With DFT (r2SCAN), we obtain for Hg3SeTe2 (Cm, monoclinic) an atomic volume of 33.5 Å^3/atom. Calculations on CuSn2 (Pnma, orthorhombic) with DFT (PBEsol) yield an atomic volume of 20.9 Å^3/atom. Calculations on Ru3RhAl8 (C2/m) with DFT (r2SCAN) yield an atomic volume of 13.8 Å^3/atom. With PET-OMat-S (machine-learned potential), we obtain for Sn2CdS3 (I4/mmm) an atomic volume of 24.0 Å^3/atom. With hybrid DFT (HSE06), we obtain for ScCuSSe (C2/m, monoclinic) an atomic volume of 19.9 Å^3/atom. Calculations on CdI2-type hafnium diselenide with r2SCAN+D3(BJ) yield an atomic volume of 25.1 Å^3/atom. With rVV10, we obtain for VCl3 (P-31m) an atomic volume of 22.3 Å^3/atom. As measured, VCl3 (R-3) has a volume of 22.62 Å³/atom (diffraction). Calculations on MnPd2O6 (P-31m) with r2SCAN+rVV10 yield an atomic volume of 10.9 Å^3/atom. With r2SCAN+D3(BJ)-ATM, we obtain for La3ScI4Br4 (Cm, monoclinic) an atomic volume of 36.5 Å^3/atom. With MACE-MPA-0 (machine-learned potential), we obtain for rocksalt cupric oxide an atomic volume of 9.4 Å^3/atom. As measured, CuO (C2/c) has a volume of 10.13 Å³/atom (diffraction). Calculations on WRuCuNi (Pmmm, orthorhombic) with hybrid DFT (HSE06) yield an atomic volume of 12.8 Å^3/atom. Calculations on CaRhGa3 (I4mm, tetragonal) with r2SCAN+rVV10 yield an atomic volume of 18.8 Å^3/atom. With rev-vdW-DF2, we obtain for PtNi2Te3Se3 (R3, rhombohedral) an atomic volume of 21.0 Å^3/atom. Calculations on ordered Rb0.5K0.5Na0.5Li0.5Te (Pmm2, orthorhombic) with DFT (PBEsol) yield an atomic volume of 33.1 Å^3/atom. With PET-OMat-S (machine-learned potential), we obtain for Sr3CoC3N3 (P6_3/m, hexagonal) an atomic volume of 18.2 Å^3/atom. With SevenNet-l3i5 (machine-learned potential), we obtain for RbK4CuSb2 (R-3m) an atomic volume of 37.7 Å^3/atom. With hybrid DFT (HSE06), we obtain for CuCNSe (R3m) an atomic volume of 20.5 Å^3/atom. Calculations on ordered Zn0.25Cd0.25Hg0.5S0.75Se0.25 (Pm, monoclinic) with SevenNet-l3i5 (machine-learned potential) yield an atomic volume of 25.9 Å^3/atom. With SG4, we obtain for Ti12ZnSn3 (Im-3m, cubic) an atomic volume of 16.9 Å^3/atom. With MACE-MPA-0 (machine-learned potential), we obtain for Y2Nb2C3 (C2/m) an atomic volume of 15.8 Å^3/atom. Calculations on CeFe2Ge2 (I4/mmm, tetragonal) with PET-OMat-S (machine-learned potential) yield an atomic volume of 16.6 Å^3/atom. With PET-OMat-S (machine-learned potential), we obtain for FeSb2F8 (C2/m) an atomic volume of 15.8 Å^3/atom. With N12, we obtain for MgHg2Se2S (P1) an atomic volume of 26.8 Å^3/atom. Calculations on MgZnV2O6 (Amm2) with DFT (r2SCAN) yield an atomic volume of 13.9 Å^3/atom.